BLYP run on orthorhombic Co3Ir [Pmm2] finished: calculated energy gap = 0.00 eV
DFT (PBEsol) run on trigonal Al3PAs2 [P3m1] finished: average volume per atom = 22.1 Å^3/atom
PBE+D3(BJ) run on epsilon-GaTe (remark: doubtful: the gap is so narrow that the bands may be inverted) finished: orientationally averaged effective hole mass (harmonic average) = 0.123 mₑ; vs measured: GaTe (C2/m): hole mass = 0.6 m_e (single crystal, density-of-states mass from a fit to Hall data)
PET-OMat-S (machine-learned potential) run on γ-P3N5, pressurized to 2 GPa finished: average volume per atom = 9.5 Å^3/atom; vs measured: P3N5 (Imm2) at ambient pressure: volume = 9.25 Å³/atom (diffraction)
MACE-MPA-0 (machine-learned potential) run on orthorhombic ZrSiO4 [Cmc2_1] finished: heat of formation = -3.06 eV/atom; vs measured: ZrSiO4 (zircon, I41/amd): formation enthalpy = -2034.2 kJ/mol, or -3.5138 eV/atom (298 K)
LAK run on cubic Fe2KS6 [Fd-3m], pressurized to 8 GPa (remark: not the ground state) finished: calculated energy gap = 0.00 eV
PET-OMat-S+D3(BJ) (machine-learned potential) run on Sn3PbO4, isolated sheet, uniaxial ε = +2.4% along the shortest lattice translation finished: energy relative to the unstrained structure = 0.804 meV per atom, in-plane uniaxial stress (+ tensile, − compressive) = 0.294 N/m
DFT (PBEsol) run on tetragonal NbInO4 [P-4m2] finished: a-axis length = 3.504 Å, c = 5.449 Å, ρ = 6.742 g/cm³, avg. NN distance rNN = 2.019 Å, shortest Nb–neighbor distance in the first coordination shell = 1.951 Å, maximum distance from Nb to its first-shell neighbors = 1.951 Å
DFT (r2SCAN) run on rhombohedral Sn2Au3Pd3 [R-3m], constrained to the Co3Au3Sn2 lattice finished: DOS within ~0.2 eV of EF = 0.323 states/eV per atom
DFT (LDA) run on monoclinic AlGaLa2S6 [C2/m] finished: ρ = 4.705 g/cm³, avg. NN distance rNN = 2.465 Å, a-axis length = 11.34 Å, b-axis lattice constant = 6.448 Å, c = 6.728 Å, lattice angle β of the conventional cell = 125.6 °
rSCAN run on monoclinic LuSbP [C2] (remark: doubtful: it includes the strain energy of another functional's geometry) finished: heat of formation = -0.81 eV/atom
DFT (r2SCAN) run on zinc-blende AlAs [F-43m] finished: modulus of rigidity (Hill average) = 44.95 GPa, modulus of elasticity (Hill average) = 112.6 GPa, ΔE relative to the WZ phase = -6.44 meV per atom, Poisson's ratio νH in the Hill approximation = 0.253, estimated Vickers hardness (empirical correlation) = 6.787 GPa; vs measured: shear modulus = 44 GPa, Young's modulus = 116 GPa, Poisson's ratio = 0.27, hardness = 505 kgf/mm² (zincblende)
PET-OMat-S (machine-learned potential) run on 3R-AlAgO2, uniaxial [0001] strain of -2.4% (remark: without LO-TO splitting) finished: maximum zone-center phonon frequency (no LO-TO splitting) = 702 cm⁻¹; vs measured: unstrained AlAgO2 (3-layer polytype, R-3m): highest zone-centre phonon = 711 cm⁻¹ (powder, Raman)
PET-OMat-S (machine-learned potential) run on orthorhombic ZnMnCdSe3 [Imm2] (remark: not the ground state; without LO-TO splitting) finished: maximum zone-center phonon frequency (no LO-TO splitting) = 214 cm⁻¹
DFT (PBEsol) run on tetragonal NiCo2Nb [P4/mmm] finished: DOS within ~0.2 eV of EF = 0.669 states/eV per atom, mean magnitude of the group velocity on the Fermi surface = 2.431 10⁵ m/s, spin polarization near the Fermi level = -52.31 %, largest on-site spin moment = 0.389 Bohr magnetons
PBE+U run on orthorhombic NiCrMnO4 [Cmcm] finished: heat of formation = -1.68 eV/atom